Simulation summary

Within MACE-MPA-0 (machine-learned potential), FeCoNi$_2$B$_4$ in Cm, no. 8 is found to have an E$_f$ of -0.28 eV/atom. Within DFT-PBE, Pb$_3$SnO in Pm-3m, no. 221 is found to have an average volume per atom of 26.4 Å3/atom. Within DFT (LDA), 4H-Ge (at 6 gigapascals) (remark: doubtful: the gap is so narrow that the bands may be crossed or inverted) is found to have a calculated energy band gap of 0.13 eV. Experiment gives unstrained PtFe (P4/mmm) a shear modulus of 90.5 GPa (293 K, electromagnetic acoustic resonance), a Young's modulus of 237.2 GPa (293 K, electromagnetic acoustic resonance) and a Poisson's ratio of 0.31 (293 K, electromagnetic acoustic resonance). PtFe in Pm-3m, no. 221 (using the CoFe cell parameters) was studied in EAM (force field), where its isotropic shear modulus μ (Hill approximation) equals 113.5 GPa, its VRH Young's modulus equals 309.9 GPa, its elastic constant C$_{11}$ equals 464.6 GPa, its elastic constant C$_{12}$ equals 345.2 GPa, its elastic constant C$_{44}$ equals 174.2 GPa and its VRH Poisson's ratio equals 0.366. In experiments on unstrained CuAlS2 (I-42d), the hole mass is 1.1 m_e (single crystal, heavy holes, topmost valence band V1, from exciton translation mass 1.0-1.3, exciton reflectivity analysis). Within revPBE+D3(BJ), chalcopyrite CuAlS$_2$ (uniaxial [100] strain of +1%) is found to have a directionally averaged hole effective mass (harmonic mean) of 0.744 mₑ. Lu$_2$Si$_2$O$_7$ in Fd-3m, no. 227 (using the Lu$_2$Ti$_2$O$_7$ cell parameters) was studied in DFT-PBEsol, where its mean nearest-neighbour distance equals 1.972 Å and its average of the 6 shortest interatomic distances from the Si site equals 1.902 Å. In experiments on unstrained BaZrO3 (cubic perovskite, Pm-3m), the static permittivity is 43. Within DFT-PBE, cubic BaZrO$_3$ ((110) plane strained biaxially by +1.6%) (remark: doubtful) is found to have an ε$_s$ of 134.9. Within DFT-r2SCAN, Sn$_2$CS in P6$_3$/mmc, no. 194 is found to have an average volume per atom of 18.1 Å3/atom. Within DFT-PBEsol, RuCoNiSi$_6$ in I4mm, no. 107 is found to have a DOS within ~0.2 eV of E$_F$ of 0.347 states/eV per atom. PdCoOSe in R3m, no. 160 was studied in DFT-r2SCAN, where its DOS within ~0.2 eV of E$_F$ equals 0.443 states/eV per atom and its average v$_F$ equals 2.854 10⁵ m/s. Within DFT-PBEsol, NaLaHf$_2$O$_6$ in Amm2, no. 38 (at 4 gigapascals) is found to have a directionally averaged hole effective mass (harmonic mean) of 1.367 mₑ. A nanosheet of TaWSe$_4$ (using the TaWS$_4$ cell parameters) was studied in DFT-PBEsol, where its workfunction equals 5.37 eV. Within optB88-vdW, Rb$_4$IrAuC$_4$ in P-3m1, no. 164 is found to have a calculated smallest direct gap of 0.588 eV. WMoSTe$_3$ in P3m1, no. 156 was studied in DFT (LDA) (remark: doubtful: it includes the strain energy of another functional's geometry), where its E$_f$ equals -0.30 eV/atom. A nanosheet of HfZrO$_3$Te (ε = +2% along the shortest lattice translation, zero transverse strain) was studied in DFT-PBEsol, where its ΔE vs. the undeformed cell equals 3.632 meV per atom and its in-plane uniaxial stress (+ tensile, − compressive) equals 2.906 N/m. Within DFT (LDA), Co$_3$NiSi$_8$ in Pm-3m, no. 221 (uniaxial [110] strain of +2%) is found to have a DOS within ~0.4 eV of E$_F$ of 0.296 states/eV per atom. Zn$_3$WS$_6$ in Fm-3m, no. 225 was studied in DFT-PBE, where its E$_f$ equals 0.25 eV/atom. ordered W$_{0.5}$Mo$_{0.5}$ in Cmmm, no. 65 ((100) plane strained biaxially by -1%) was studied in RPBE, where its DOS within ~0.2 eV of E$_F$ equals 0.531 states/eV per atom. MnTiO$_3$ in R3c, no. 161 ((0001) biaxial strain, ε$_∥$ = +3%, ε$_⊥$ = 0) was studied in DFT-r2SCAN, where its net magnetization equals 0.00 Bohr magnetons per atom. W$_3$TlO$_9$ in P6mm, no. 183 ((10-10) plane strained biaxially by -2.4%) was studied in DFT-PBE, where its DOS within ~0.4 eV of E$_F$ equals 0.142 states/eV per atom and its half-trace of the in-plane stress tensor (compression negative) equals -12.17 GPa. tetragonal Mg4SSeTe2 in #123 was studied in DFT-PBE, where its E$_f$ equals -0.98 eV/atom. NaLaPb2O6 in I-42m was studied in DFT-r2SCAN, where its E$_f$ equals -1.78 eV/atom. Al$_2$Pb in I4/mmm, no. 139 was studied in DFT-PBE, where its a equals 3.244 Å, its c equals 12.89 Å, its ρ equals 6.395 g cm⁻³ and its mean nearest-neighbour distance equals 2.967 Å. PbCdS2 in R-3m (on the lattice of PbZnS2) was studied in DFT-PBEsol, where its elastic constant C$_{33}$ equals 143.9 GPa, its elastic constant C$_{44}$ equals 53.46 GPa, its VRH Poisson's ratio equals 0.360, its longitudinal acoustic velocity (polycrystalline average) equals 4.502 km/s, its S-wave velocity of the polycrystalline material equals 2.107 km/s and its Debye characteristic temperature from elastic data equals 258.7 K. As measured, HgI (I4/mmm) has a band gap of 2.37 eV (at 300 K, by optical absorption, on a single crystal). Within GW (G₀W₀@PBE), moschelite (HgI) in I4/mmm (at 1 GPa) is found to have a calculated energy band gap of 2.01 eV. Within rigid-ion Morse (force field), cubic BaTiO3 in Pm-3m (-2% biaxial strain in the (001) plane) is found to have a ΔE vs. the undeformed cell of 7.132 meV per atom and a half-trace of the in-plane stress tensor (compression negative) of -4.595 GPa. Within DFT (LDA), Ni$_4$Hg$_3$Si$_3$ in Pm, no. 6 is found to have an average volume per atom of 14.3 Å3/atom. As measured, GaN (F-43m) has a = 4.52 Å (β) and a density of 6.095 g/cm³ (zincblende). Within DFT-PBE, zinc blende GaN is found to have an a of 4.550 Å, a ρ of 5.905 g cm⁻³ and a mean nearest-neighbour distance of 1.970 Å. HfSi$_5$N$_8$ in I-4, no. 82 was studied in DFT-PBE, where its ρ equals 4.784 g cm⁻³, its mean nearest-neighbour distance equals 1.767 Å, its a equals 6.705 Å, its c equals 6.655 Å and its average of the 4 shortest interatomic distances from the Hf site equals 1.997 Å. Within rev-vdW-DF2, MoReS$_2$Se$_2$ in P-6m2, no. 187 is found to have an E$_f$ of -0.53 eV/atom. Within AM05, ScAgSTe in Pmm2, no. 25 is found to have an average volume per atom of 22.6 Å3/atom. Within PET-OMat-S (machine-learned potential), Ti$_2$CoCu in P4/mmm, no. 123 (+4.5% shear deformation between [100] and [001]) is found to have a ΔE vs. the undeformed cell of 3.534 meV per atom and a stress in shear of 1.908 GPa.